Computed values

[DFT-r2SCAN] α-Ga2O3 in R-3c: calculated Eg^dir = 3.640 eV; vs expt.: smallest direct gap = 5.32 eV (corundum)
[DFT-PBEsol] ordered K0.5Na0.5MgAs in P4mm, +3% biaxial strain in the (100) plane: calculated Eg^dir = 0.698 eV
[GW (G₀W₀@PBE)] AlH3 in R-3c: calculated Eg^dir = 4.395 eV; vs expt.: optical gap = 3.72 eV (powder, UV-vis diffuse reflectance absorption edge)
[PBE0] Zn2PCl in P3m1: calculated Eg^dir = 0.979 eV
[PBE0@PBE] Ba2SnO4 in Pnma: calculated Eg^dir = 5.270 eV
[HSE06@PBE] La2O3 in P-3m1, +2.4% biaxial strain in the (10-10) plane, other dimensions held: calculated Eg^dir = 5.840 eV; vs expt.: La2O3 (C-form, Ia-3): optical gap = 5.6 eV (film, onset of strong absorption, UV absorption edge)
[DFT-HSE06] Li2O in Pn-3m: calculated Eg^dir = 4.755 eV
[GW (G₀W₀@PBE)] TiZrS4 in P3m1, +1.5% uniaxial strain along [11-20], other dimensions held: calculated Eg^dir = 1.414 eV
[DFT-HSE06] pyrite-type PtAs2: calculated Eg^dir = 1.336 eV
[HSE06@PBE] NaTlZn2F6 in Pmm2, at 5 GPa: calculated Eg^dir = 5.615 eV
[DFT-PBEsol] Sb2SeTe2, nanosheet: calculated Eg^dir = 0.933 eV
[GW (G₀W₀@PBE)] cubic BAs in F-43m, +1% biaxial strain in the (001) plane, other dimensions held: calculated Eg^dir = 3.936 eV; vs expt.: unstrained BAs (zinc blende, F-43m): smallest direct gap = 4.12 eV (300 K, spectroscopic ellipsometry)